DFT results

Q: What does DFT-LDA give for Ti2FeAl3 in P63/mmc?
A: The density of electronic states g(E) within roughly 0.4 eV on either side of the Fermi level is 1.045 states/eV per atom and the maximum local spin moment is 0.001 Bohr magnetons.

Q: What does HSE give for La4Ga2Al in R-3m?
A: The density of electronic states g(E) within roughly 0.2 eV on either side of the Fermi level is 0.854 states/eV per atom.

Q: What does PET-OMat-S (machine-learned potential) give for Fe6ZrGe4 in R-3m (remark: not the ground state)?
A: The K0 is 134 GPa.

Task: estimate the r²SCAN result for Cr on the Ti site in A15 Ti3Au (site fraction 1/24) (remark: doubtful: the cells may be in different spin or electronic states, so their differences needn't come from the stated change).
Answer: ΔE_sub 0.40 eV

Task: estimate the DFT-LDA result for Sn3Ge2Si(010) surface in Cm (8.6 Å thick hydrogen-passivated film) (remark: doubtful: it includes the strain energy of another functional's geometry).
Answer: surface energy referenced to the bulk and molecular H2 0.356 J m-2

Task: estimate the HSE result for the (0001) surface of Sr3As2 in P-3m1 (13.5 Å film).
Answer: calculated smallest direct gap 1.808 eV

Q: What does HSE give for Cl on the B site in La3Pt9ZnB2 in P-3m1 (site fraction 1/4)?
A: The density of electronic states g(E) within roughly 0.4 eV on either side of the Fermi level is 0.181 states/eV per atom.

Q: What does PET-MAD-S 1.6 (machine-learned potential) give for the neutral Mg vacancy (next to 7 Mg and 7 Pd) in Mg4Pd3 in R-3 (supercell of 28 atoms, under magnesium-rich conditions) (remark: doubtful: a label or description may not fit the structure that was computed)?
A: The defect formation enthalpy ΔHf is 0.08 eV.

Task: estimate the HSE result for CaMg2Rh(010) surface in Pnma (3.9 Å thick).
Answer: density of electronic states g(E) within roughly 0.2 eV on either side of the Fermi level 0.375 states/eV per atom

Q: What does r²SCAN+D3(BJ)-ATM give for a neutral K self-interstitial in CsKSiH6 in F-43m (pure-element reservoirs, 72-atom supercell) (remark: doubtful)?
A: The defect formation enthalpy ΔHf is 0.81 eV.

Q: What does optB88-vdW give for Hf on the Zr site (site 1 of 2) in Zr3Ta4C7 in C2/m (site fraction 1/9)?
A: The density of electronic states g(E) within roughly 0.4 eV on either side of the Fermi level is 0.271 states/eV per atom.

Q: What does SOGGA give for HfTiMoNi in F-43m?
A: The density of electronic states g(E) within roughly 0.4 eV on either side of the Fermi level is 0.658 states/eV per atom.

Task: estimate the r²SCAN result for Nb substituting for Lu (site 2 of 2) in Lu2SiO5 in P21/c (1 in 8).
Answer: calculated largest gap near EF 2.900 eV and calculated energy gap between occupied and unoccupied states 1.747 eV
In the lab, undoped Lu2SiO5 (C2/c) shows an optical gap of 6.6 eV (8 K).

Task: estimate the GGA-PBEsol result for ordered In0.5Al0.5N(010) surface in Pna21 (6.6 Å thick).
Answer: conduction band minimum below the vacuum level 4.30 eV

Q: What does GGA-PBEsol give for Te substituting for Se (6-fold site) in Nb3Se4 in P63/m (1 in 24)?
A: The ΔE_sub is 1.32 eV.

Q: What does HSE give for Si on the As site (next to 3 Au and 6 Ca) in CaAuAs in P31m (site fraction 1/9) (remark: doubtful: it includes the strain energy of another functional's geometry)?
A: The ΔE_sub is 1.23 eV.

Q: What does GGA-PBEsol give for TaNiGe(010) surface in Pnma (7.5 Å thick)?
A: The surface energy is 2.57 J m-2.

Task: estimate the GGA-PBEsol result for ScNi5 in P6/mmm.
Answer: density of electronic states g(E) within roughly 0.4 eV on either side of the Fermi level 1.163 states/eV per atom, spin polarization near the Fermi level -21.22 % and maximum local spin moment 0.310 Bohr magnetons

Task: estimate the SCAN result for Li on the Ge site in Y5Ge3 in P63/mcm (16.7% Li-doped).
Answer: density of electronic states g(E) within roughly 0.4 eV on either side of the Fermi level 0.747 states/eV per atom

Task: estimate the DFT-LDA result for Ga3B15P16O2 in P3 (widely separated impurity pair).
Answer: density of electronic states g(E) within roughly 0.4 eV on either side of the Fermi level 0.105 states/eV per atom

Task: estimate the HSE result for BaAgBiS3 in P21/m.
Answer: calculated largest gap near EF 1.891 eV and calculated energy gap between occupied and unoccupied states 1.891 eV

Q: What does HSE give for Ca2NH(11-20) surface in R-3m (10.6 Å thick)?
A: The z_max − z_min of the slab's atomic positions is 8.668 Å and the shortest interatomic contact is 2.255 Å.

Q: What does r²SCAN give for the neutral Cr vacancy in CrAl in Imma (periodic cell with 36 atoms) (remark: doubtful)?
A: The largest displacement of a host atom is 0.128 Å.

Task: estimate the mBEEF result for a neutral Se antisite on the Sn site in SnPt2S4Se2 in P3m1 (pure-element reservoirs, 36-atom supercell) (remark: doubtful: it includes the strain energy of another functional's geometry).
Answer: defect formation enthalpy ΔHf 2.11 eV